Simulation summary

When the (10-10) InCu5 surface in #189 is calculated with DFT (r2SCAN), the surface energy is 1.38 J/m2.
When Sn3Cu2Pr2 in #63 is calculated with phonons alone in r2SCAN, at 300 K, the mean free path of electrons at 300 K in r2SCAN is 9.4 nm.
When hafnium triselenide (HfSe3) in #11 is calculated with rev-vdW-DF2, the volume is 23.4 Å³/atom.
We ran Boltzmann equation in r2SCAN+rVV10 on Zr3RhO in Cmcm and found that its share of the lattice thermal conductivity that is tunnelling between modes at 300 K by the Boltzmann equation in r2SCAN is 4.08 % and its mean width of the phonons, as a share of their frequency, at 300 K by the Boltzmann equation in r2SCAN is 2.03 %.
When HoRuGa3 in Pm-3m is calculated with DFT (r2SCAN), the width of the hyperbolic range of photon energy is 0.00 eV, the chroma C* is 4, the lightness L* is 78, the redness a* is -2, the yellowness b* is 3 and the least plasma energy over polarisations is 3.59 eV.
We ran DFT (r2SCAN) on Ga2Mg3Se6 in #146 and found that its net magnetic moment is 0.00 μB/atom.
We ran DFT (r2SCAN) on Ca3AlSb3 in Pnma and found that its volume is 29.7 Å³/atom.
We ran DFT (r2SCAN) on Al2GaN3 in #36 (temperature: 300) and found that its lattice thermal conductivity in its best direction at 300 K by the Boltzmann equation in r2SCAN is 113.31 W/(m K), its mean lattice thermal conductivity with one isotope of each element at 300 K by the Boltzmann equation in r2SCAN is 113.74 W/(m K), its share of the heat-carrying phonons' scattering that is by four-phonon collisions at 300 K by the Boltzmann equation in r2SCAN is 2.0 %, its free path beyond which half of the heat is carried at 300 K by the Boltzmann equation in r2SCAN is 640.7 nm, its lattice thermal conductivity along a at 300 K by the Boltzmann equation in r2SCAN is 106.24 W/(m K) and its lattice thermal conductivity along b at 300 K by the Boltzmann equation in r2SCAN is 109.73 W/(m K).
When SnGaLa in #63 is calculated with r2SCAN+rVV10, the volume is 28.2 Å³/atom.
We ran r2SCAN+rVV10 on stannite-type HgCu2GeTe4 and found that its free path beyond which half of the heat is carried at 300 K by the Boltzmann equation in r2SCAN is 77.2 nm and its share of the heat-carrying phonons' scattering that is by four-phonon collisions at 300 K by the Boltzmann equation in r2SCAN is 22.0 %.
When elemental chlorine (Cl) in #64 is calculated with hybrid DFT (HSE06), the calculated least direct gap is 4.31 eV, the density is 1.61 g/cm³ and the energy above competing phases is -34 meV/atom. In the lab, Cl2 (orthorhombic, Cmce) shows a density of 2.09 g/cm³.
We ran DFT-PBEsol on the (112) Ga7PdPr2 surface in #115 and found that its surface energy is 0.93 J/m2.
When CrPb3O6 in #36 is calculated with DFT (r2SCAN), the formation energy is -1.57 eV/atom.
We ran linear response in r2SCAN on In7Ba2Ge in #115 and found that its electron-phonon coupling λ in r2SCAN is 0.44.
We ran r2SCAN with the gap of HSE06, with independent particles on Ti4CaSr3O12 in #5 and found that its film's extinction coefficient k at 633 nm is 0.00 and its film's refractive index n at 633 nm is 2.29.
When the (10-10) Ru3W surface in #194 is calculated with DFT (r2SCAN), the surface energy is 2.73 J/m2.
We ran r2SCAN+U+rVV10 on Ti5Fe7O18 in #1 and found that its largest atomic moment is 3.93 μB, its magnetisation is 0.74 T and its lead of parallel spins over the best other order is -44 meV per magnetic atom.
When Pd7Se2 in P21/c is calculated with DFT (r2SCAN), the volume is 15.8 Å³/atom. In experiments on it, the volume is 15.46 Å³/atom (diffraction).
We ran DD-r2SCANH with spin-orbit coupling on Sr2ZnGe2OS6 in P-421m and found that its excess of the least direct gap over the band gap by DD-r2SCANH is 0.03 eV.
When PaAs in #225 is calculated with DFT (r2SCAN), the density is 10.53 g/cm³, the cohesive energy is 5.77 eV/atom and the states at Fermi level is 0.81 per eV per atom.
When BaAu2SiS4 in I222 is calculated with hybrid DFT (HSE06), the calculated least direct gap is 2.44 eV, the calculated band gap with spin-orbit coupling is 1.86 eV, the density is 5.69 g/cm³ and the energy above competing phases is 28 meV/atom.
We ran DFT (r2SCAN) on ruthenium diboride (RuB2) in #191 and found that its shear modulus is 57 GPa and its Young's modulus is 162 GPa. In experiments on RuB2 (Pmmn), the Young's modulus is 366 GPa (polycrystal, nanoindentation).
We ran DFT (r2SCAN) on BaZnSb2 in Pnma and found that its volume is 30.7 Å³/atom.
When the (21-30) 2H-copper scandium oxide surface in #194 is calculated with DFT (r2SCAN), the surface energy is 1.11 J/m2.
We ran DFT (r2SCAN) on ZnFeMn2N in #123 and found that its density is 6.88 g/cm³, its energy above competing phases is 44 meV/atom, its cohesive energy is 3.76 eV/atom and its states at Fermi level is 0.21 per eV per atom.
We ran G0W0 with spin-orbit coupling on AgLaF4 in #123 and found that its calculated band gap is 6.16 eV.
We ran hybrid DFT (HSE06) on Zn2OS in I-42d and found that its calculated band gap is 2.48 eV. Experiment gives ZnO0.5S0.5 (alloy) a band gap of 2.6 eV (films by pulsed laser deposition and ALD).
We ran r2SCAN+rVV10 on the (100) surface of SmBi3S6 in P21/m and found that its surface energy is 0.45 J/m2.
We ran Boltzmann equation in the hybrid HSE06 on TiPr2O5 in #62 and found that its share of the lattice thermal conductivity that is tunnelling between modes at 300 K by the Boltzmann equation in HSE06 is 10.40 %, its ratio of the best direction's lattice thermal conductivity to the worst's at 300 K by the Boltzmann equation in HSE06 is 2.16, its lattice thermal conductivity in its worst direction at 300 K by the Boltzmann equation in HSE06 is 3.46 W/(m K), its mean width of the phonons, as a share of their frequency, at 300 K by the Boltzmann equation in HSE06 is 2.81 % and its mean lattice thermal conductivity in HSE06 at 300 K is 4.97 W/(m K).
When Ti5Ni3Li4O16 in #8 is calculated with r2SCAN+U (remark: the magnetic order is undecided), the largest atomic moment is 1.65 μB, the magnetisation is 0.17 T and the lead of parallel spins over the best other order is -1 meV per magnetic atom.
We ran r2SCAN+rVV10 on the (012) GaIn2Na surface in #62 and found that its surface energy is 0.63 J/m2.
When cobalt gallate (CoGa2O4) in #227 is calculated with r2SCAN+U, the density is 5.98 g/cm³ and the energy above competing phases is -50 meV/atom.